Calculated properties

Compound  Symmetry  Case  expt.  Method  Result
trigonal PbZn2S2 (lead zinc sulfide)  P3m1  -  -  DFT-PBEsol  net magnetization 0.00 μB/atom
cubic PdSbPo  P213  -  -  DFT-r2SCAN  formation energy per atom -0.29 eV atom⁻¹
tetragonal intermetallic Sc2Sn7  I-4m2  -  -  DFT-r2SCAN  net magnetization 0.00 μB/atom
Heusler LiPd2Ga  Fm-3m  wavelength: 633, thickness: 10  -  DFT-PBEsol  smallest eigenvalue of the plasma frequency tensor 6.81 eV; ratio of the second-largest to the largest principal plasma energy 1; R at 633 nm 63 %; plasmonic figure of merit −ε′/ε″ at 633 nm 0.77; perceptual lightness L* 79; color coordinate a* 4
monoclinic Ti2O3(TeO3)  P21  -  -  r²SCAN+D4  min ω_opt(Γ) 91 cm⁻¹; maximum zone-center phonon frequency with LO-TO splitting 871 cm⁻¹; lowest principal static relative permittivity 17.96
SrNb2O4  Pbcm  -  -  DFT-r2SCAN  net magnetization 0.00 μB/atom
hexagonal KCu4P2 (potassium copper phosphide)  P63/mmc  -  -  r²SCAN+rVV10  plasma frequency spread Δω_p (max − min) 4.79 eV
Ba2BiTaO6  C2/m  -  -  DFT-HSE06  net magnetization 0.00 μB/atom
rhombohedral LuAlF6 (lutetium aluminum fluoride)  R-3  -  -  r²SCAN+rVV10  min ω_opt(Γ) 131 cm⁻¹; maximum zone-center phonon frequency with LO-TO splitting 722 cm⁻¹
LuTaO4  P21  -  LuTaO4 (M'-type fergusonite, P2/a, P2/c): electronic permittivity = 4.18 (ceramic, 300 K, infrared reflectivity fit)  DFT-r2SCAN  electronic part of the relative permittivity (ε_el) 4.86; min ω_opt(Γ) 114 cm⁻¹; maximum zone-center phonon frequency with LO-TO splitting 837 cm⁻¹; mean wavenumber of the polar vibrational modes 219 cm⁻¹
MgTi2O2(AsO4)2  P21/c  -  -  DFT-r2SCAN  mean atomic volume 12.5 Å³/atom
tetragonal V2H (vanadium hydride)  P-4m2  -  -  DFT-r2SCAN  theoretical density 5.88 g/cc; decomposition energy (negative if stable) 38 meV per atom; cohesive energy E_c 4.04 eV atom⁻¹; electronic DOS g(E_F) 0.69 per eV per atom
rhombohedral Sr2GaSbO6  R3  -  -  DFT-HSE06  formation energy per atom -2.22 eV atom⁻¹
tetragonal Hf4N5 (hafnium nitride)  I4/m  temperature: 1600  -  PET-MAD, by classical dynamics at 300 K  linear thermal expansivity at 300 K by molecular dynamics using a universal machine-learned force field 8.7 ppm/K
orthorhombic BaSrCdSb2 (barium strontium cadmium antimonide)  Cmc21  -  -  r²SCAN+rVV10  net magnetization 0.00 μB/atom
tetragonal SrHF  P42/mmc  -  -  DFT-HSE06  calculated band-gap energy 3.92 eV
Sr2Ta2O7  Cmc21  -  -  r²SCAN, of the electrons alone, at long wavelengths  refractive index n 2.030; birefringence magnitude 0.082
tetragonal intermetallic HgCd2  I4/mmm  -  -  r²SCAN+rVV10  net magnetization 0.00 μB/atom
NiAs-type PtBi  P63/mmc  -  -  vdW-DF-cx  formation energy per atom -0.24 eV atom⁻¹
monoclinic WO2Br2  Cc  -  WO2Br2 (phase not stated): formation enthalpy = -170.3 kcal/mol (298 K)  HSE06+D3  formation energy per atom -1.37 eV atom⁻¹
delafossite CuRhO2  -  -  -  DFT-r2SCAN  theoretical density 7.04 g/cc; decomposition energy (negative if stable) -36 meV per atom; cohesive energy E_c 4.56 eV atom⁻¹
monoclinic SrSnS2 (strontium tin sulfide)  Pm  -  -  DFT-r2SCAN  m*_DOS,e 0.39 mₑ; m*_e along the lightest axis 0.16 mₑ; effective electron mass m_n* in the direction of largest mass 0.58 mₑ; interband spacing to the next-higher band at the electron band edge 1.47 eV; hole density-of-states effective mass 0.35 mₑ; lowest hole effective mass in any crystal direction 0.17 mₑ
monoclinic CuNb3O8 (copper niobium oxide)  P21/c  -  smallest direct gap = 1.45 eV (powder, optical absorption edge)  DFT-HSE06  calculated min. direct gap 1.84 eV
HgZnGeSe4  I-4  -  -  r²SCAN+rVV10, averaged at 300 K  direction-averaged hole mass 0.64 mₑ